Q: What does GGA-PBE give for 3R-CuInO2?
A: The theoretical VBM–CBM gap is 0.28 eV.

Task: estimate the B3LYP result for Sc2AlInO6 (R3).
Answer: theoretical VBM–CBM gap 5.57 eV

Q: What does PBE0@PBE give for Zr2SnGeO8 (I-42m, No. 121)?
A: The theoretical VBM–CBM gap is 4.95 eV.

Task: estimate the GGA-PBE result for a (110)-oriented surface of ordered RuGe0.5Si0.5 (P4/mmm, No. 123) (6.3 Å slab).
Answer: theoretical VBM–CBM gap 0.00 eV
When bulk RuGe0.5Si0.5 (alloy, P213) is measured, the band gap is 0.2 eV (electrical transport).

Task: estimate the DFT-LDA result for the (110) surface of ZnO (F-43m) (9.7 Å film).
Answer: theoretical VBM–CBM gap 1.12 eV
In experiments on bulk ZnO (zinc blende, F-43m), the band gap is 3.27 eV.

Q: What does GGA-PBEsol give for intermetallic Fe4Cu2PtNi (Amm2, No. 38)?
A: The theoretical VBM–CBM gap is 0.00 eV.

Q: What does GGA-PBEsol give for a (010)-oriented surface of intermetallic LuZr (Cm, No. 8) (4.9 Å slab)?
A: The theoretical VBM–CBM gap is 0.00 eV.

Task: estimate the GGA-PBEsol result for a sheet of CrBr3.
Answer: theoretical VBM–CBM gap 1.55 eV

Q: What does HSE give for a sheet of alpha-GeSe (Pnma) (3 layers)?
A: The theoretical VBM–CBM gap is 1.41 eV.
In experiments on GeSe (Pnma), the band gap is 1.26 eV (nanostructure, 4 layers, diffuse reflectance).

Task: estimate the r2SCAN+D3(BJ) result for antifluorite Li2Se (Fm-3m).
Answer: theoretical VBM–CBM gap 3.45 eV

Task: estimate the HSE06@PBE result for ferroelectric LiTaO3.
Answer: theoretical VBM–CBM gap 5.65 eV
As measured, it has a band gap of 4.7 eV.

Q: What does HSE give for a (110)-oriented surface of zinc-blende HgSe (F-43m, No. 216) (17.4 Å slab)?
A: The theoretical VBM–CBM gap is 0.70 eV.
As measured, bulk HgSe (F-43m) has a band gap of 0.0 eV (zero-gap material).

Q: What does PBE+D3(BJ) give for the hafnium molybdenum sulfide HfMoS4 (Pm, No. 6)?
A: The theoretical VBM–CBM gap is 0.00 eV.

Q: What does GGA-PBEsol give for a (10-10)-oriented surface of indium bismuth telluride In2BiTe3 (P-3m1, No. 164) (11.5 Å slab)?
A: The theoretical VBM–CBM gap is 0.00 eV.

Task: estimate the DFT-LDA result for Al3GaN4 (P-43m).
Answer: theoretical VBM–CBM gap 3.40 eV
Measurements on Al3GaN4 (alloy, P63mc) find a band gap of 5.2 eV (film, doped, 295 K, photoluminescence).

Task: estimate the PBE+D4 result for a (11-20)-oriented surface of strontium aluminum silicide SrAl2Si2 (P-3m1, No. 164) (6.3 Å slab).
Answer: theoretical VBM–CBM gap 0.00 eV